Within DFT-PBEsol, Ti5In (Cmmm) (+0.75% uniaxial strain along [010]) is found to have a computed VBM–CBM gap of 0.0 eV.
Within DFT-PBEsol, K4NiPdTe4 (C2/m) is found to have a computed VBM–CBM gap of 0.4 eV.
Within DFT-r2SCAN, Ta3Co (Cmmm) (at 8 GPa) is found to have a computed VBM–CBM gap of 0.0 eV.
Experimentally, unstrained Pt0.5Ni0.5 (alloy, disordered fcc, Fm-3m) has a band gap of 0 eV (a metal, no gap). CuAu-type NiPt (sheared by +3% between the [001] and [100] axes) was studied in PBEsol+DMFT, where its computed VBM–CBM gap equals 0.0 eV.
In experiments on unstrained Al (Fm-3m), the band gap is 0 eV (a metal, no gap). hcp aluminum (uniaxial [0001] strain of -0.8%) was studied in DFT-r2SCAN, where its computed VBM–CBM gap equals 0.0 eV.
PbGe4O9 (C2) (+1.2% uniaxial strain along [100]) was studied in DFT-HSE06, where its computed VBM–CBM gap equals 5.3 eV.
Mg3SnSi2O8 (C2/m) ((100) biaxial strain, ε∥ = +2%, ε⊥ = 0) was studied in evGW0@PBEsol, where its computed VBM–CBM gap equals 4.0 eV.
Within DFT (LDA), BiN2F5 (Immm) (ε_biax = +1.5% in the (100) plane) is found to have a computed VBM–CBM gap of 2.4 eV.
CaZn3In (I4mm) (ε_biax = +2% in the (100) plane) was studied in DFT-PBEsol, where its computed VBM–CBM gap equals 0.0 eV.
Within rVV10, C6H9NO4S (P2_1/c) (at 2 GPa) is found to have a computed VBM–CBM gap of 3.5 eV.
Within evGW@r2SCAN, HMnOF (Cmc2_1) is found to have a computed VBM–CBM gap of 6.1 eV.
In experiments on unstrained UAsTe (UGeTe type, I4/mmm), the band gap is 0 eV (metallic, no gap). UAsTe (P4/nmm) ((001) biaxial strain, ε∥ = +4.5%, ε⊥ = 0) was studied in HISS, where its computed VBM–CBM gap equals 0.0 eV.
Ag2SbInSe4 (Ama2) was studied in DFT-HSE06, where its computed VBM–CBM gap equals 0.6 eV.
Within DFT-PBEsol, CsCdCO3H (P-6m2) is found to have a computed VBM–CBM gap of 0.6 eV.
Within vdW-DF-cx, WCoCu (I4mm) is found to have a computed VBM–CBM gap of 0.0 eV.
SeO2 (selenium dioxide) (P4_2/mnm) was studied in HSE06+D3(BJ) (remark: doubtful), where its computed VBM–CBM gap equals 0.4 eV.
Within DFT-HSE06, HgMn3Se3Te (P3m1) (ferromagnetic (11-20) sheets with alternating magnetization) is found to have a computed VBM–CBM gap of 1.4 eV.
In experiments on Pd0.5Co0.5 (alloy), the band gap is 0 eV (metallic, no gap). CoPd (Pm-3m) was studied in DFT-PBEsol, where its computed VBM–CBM gap equals 0.0 eV.
Within DFT-PBEsol, CoRh3P4S4 (R3) is found to have a computed VBM–CBM gap of 1.1 eV.
TiCo5Al4 (P4/mmm) (uniaxial [110] strain of +2%) was studied in DFT-PBEsol, where its computed VBM–CBM gap equals 0.0 eV.
Within GLLB-SC, Cd3GeS3Te (Amm2) (-3% biaxial strain in the (001) plane) is found to have a computed VBM–CBM gap of 1.6 eV.
C16H20Te2 (P-1) was studied in HSE06+D3(BJ), where its computed VBM–CBM gap equals 2.8 eV.
Experiment gives Y2SiO5 (C2/c) an optical gap of 6.69 eV (8 K). Within DFT-HSE06, Y2SiO5 (yttrium orthosilicate) (Pnma) is found to have a computed VBM–CBM gap of 6.2 eV.
Within DFT-HSE06, Y3Cu2Au (P4/mmm) is found to have a computed VBM–CBM gap of 0.0 eV.
Within DFT (LDA), Sb4S3Se2Te (P3m1) (uniaxial [1-100] strain of +0.75%) is found to have a computed VBM–CBM gap of 0.3 eV.
TiRhCu2 (I4/mmm) was studied in DFT-PBEsol, where its computed VBM–CBM gap equals 0.0 eV.
Within DFT-HSE06, K7Ag5Sb4O16 (P2) is found to have a computed VBM–CBM gap of 2.4 eV.
Ta4MoRuC2N4 (Cm) (ε_biax = +0.5% in the (001) plane) was studied in optPBE-vdW, where its computed VBM–CBM gap equals 0.0 eV.
RbCrTe2O8 (P-3) was studied in DFT-HSE06, where its computed VBM–CBM gap equals 3.4 eV.
Ga5Sb3As2 (C2) was studied in HSEsol, where its computed VBM–CBM gap equals 0.8 eV.
Within DFT-PBEsol, Li2CrBr4 (C2/m) (ε_biax = -0.8% in the (010) plane) is found to have a computed VBM–CBM gap of 0.3 eV.
In experiments on unstrained MoGe2 (phase not stated), the band gap is 0 eV (metallic, no gap). MoGe2 (molybdenum digermanide) (P6_222) (lattice fixed to that of TaGe2) was studied in DFT-PBEsol, where its computed VBM–CBM gap equals 0.0 eV.